First-principles data

VAgCs2S4 in Fddd, orthorhombic by DFT-r2SCAN -> formation energy per atom -1.2 eV/atom
In2NH2S2Cl in Pmmn, orthorhombic by HSE06+D3 -> formation energy per atom -0.6 eV/atom
Th3Ge in I-4, no spin by DFT-r2SCAN -> formation energy per atom -0.4 eV/atom
Bi9Lu6PbTe24 in R3m, rhombohedral, (0001) surface by r2SCAN+rVV10 -> surface formation energy 0.2 J/m^2
AlZn17ZrLa17Si18 in Pmm2, orthorhombic by DFT-r2SCAN -> bulk modulus K 83 GPa
BiPaO4 in I41/amd by DFT-r2SCAN -> formation energy per atom -2.8 eV/atom
monocalcium aluminate in P21/m, monoclinic, (201) surface by DFT-r2SCAN -> VBM depth below vacuum 5.5 eV
Ti2LaCsO6 in P4/mmm, tetragonal by DFT-r2SCAN -> mass density 4.74 g/cm³, energy relative to the most stable decomposition products 59 meV per atom, cohesive energy of the solid 6.35 eV/atom
RhBiTe in P3m1, trigonal by r2SCAN+D4 -> net magnetic moment μ 0.0 Bohr magnetons per atom
SnRh4Co4Mn4Sb3 in Cmmm, orthorhombic by DFT-r2SCAN -> volume per atom 15 Å^3/atom
Ni11Ge3S2 in I4/mmm, tetragonal, (001) surface by r2SCAN+rVV10 -> WF 5.3 eV
Zn3NiMgLi in P63mc, hexagonal, (10-10) surface by DFT-r2SCAN (remark: on (10−10), next to Mg and Zn) -> r2SCAN dissociative adsorption energy of H2 (adjacent fragments) -0.43 eV
Dy2Pt2O7 in Imma by DFT-HSE06 (remark: 4f levels left out) -> calculated minimum vertical gap between the valence and conduction bands 3.54 eV
YGeTe in P-3m1 by r2SCAN+D4 -> volume per atom 29 Å^3/atom
KGe2TaO7 in P-31c, trigonal by DFT-r2SCAN -> formation energy per atom -2.3 eV/atom
RhRu3SrRbAs4 in Pmm2, orthorhombic by DFT-r2SCAN -> mass density 6.78 g/cm³, energy relative to the most stable decomposition products 17 meV per atom, cohesive energy of the solid 4.53 eV/atom, electronic density of states at the Fermi level N(EF) 0.36 per eV per atom
Nb2TiS6 in P-3m1, trigonal by vdW-DF-cx -> volume per atom 18 Å^3/atom
TiBaSb2 in I-42d, tetragonal, (301) surface by r2SCAN+rVV10 (remark: may be polar) -> surface formation energy 0.5 J/m^2
2H-WSe2 in P63/mmc by DFT-HSE06 -> calculated Eg 1.5 eV [observed: band gap 1.2 eV (2H, bulk, indirect)]
chalcopyrite CdGeAs2 in I-42d by the study of doping limits (r2SCAN+rVV10, against HSE06's band edges) -> Fermi-level limit for hole doping, measured upward from the top of the valence band -0.31 eV, n-type doping limit below the conduction band minimum -0.50 eV
Ga2Ge2S5 in Pna21, orthorhombic, start: r²SCAN by G0W0@r2SCAN -> minimum direct G0W0 band gap (r2SCAN starting point) 3.22 eV, minimum direct gap minus fundamental gap from G0W0 on top of r2SCAN 0.12 eV
RhSbSe in P213, cubic, (201) surface by r2SCAN+rVV10 -> surface formation energy 1.5 J/m^2
Cu49Ni2Ge6 in Cm, monoclinic by DFT-PBEsol -> mass density 9.14 g/cm³, energy relative to the most stable decomposition products 33 meV per atom, electronic density of states at the Fermi level N(EF) 0.32 per eV per atom
Ga2Si2O7 in P21/c, monoclinic by DFT-HSE06 -> calculated minimum vertical gap between the valence and conduction bands 5.86 eV, calculated Eg^SOC 5.83 eV
B2 CuPd in Pm-3m, cubic by DFT-r2SCAN -> mass density 10.67 g/cm³, energy relative to the most stable decomposition products -15 meV per atom, cohesive energy of the solid 4.12 eV/atom, electronic density of states at the Fermi level N(EF) 0.55 per eV per atom
WNiPt in Imm2, (110) surface, no spin by DFT-r2SCAN -> WF 5.2 eV
RuSbTe in Pnma, orthorhombic, (100) surface by DFT-r2SCAN -> WF 4.7 eV
Zn3LaAs3 in R-3, rhombohedral by DFT-r2SCAN -> net magnetic moment μ 0.0 Bohr magnetons per atom
MgSiO3 in P-1 by DFT-r2SCAN -> volume per atom 10 Å^3/atom [observed: MgSiO3 (Pbca): volume 10.41 Å³/atom (diffraction)]
Ga2Rh4HfLi in P4/mmm, tetragonal, neutral vacant Ga site (VGa) by DFT-r2SCAN -> vacancy-induced change in total magnetic moment 0.00 μ_B
TaSrNaKO4F in P21/c, monoclinic by DFT-r2SCAN -> bulk modulus K 44 GPa
Nb2Hf2C3As in P63/mmc, hexagonal by DFT-PBEsol -> volume per atom 13 Å^3/atom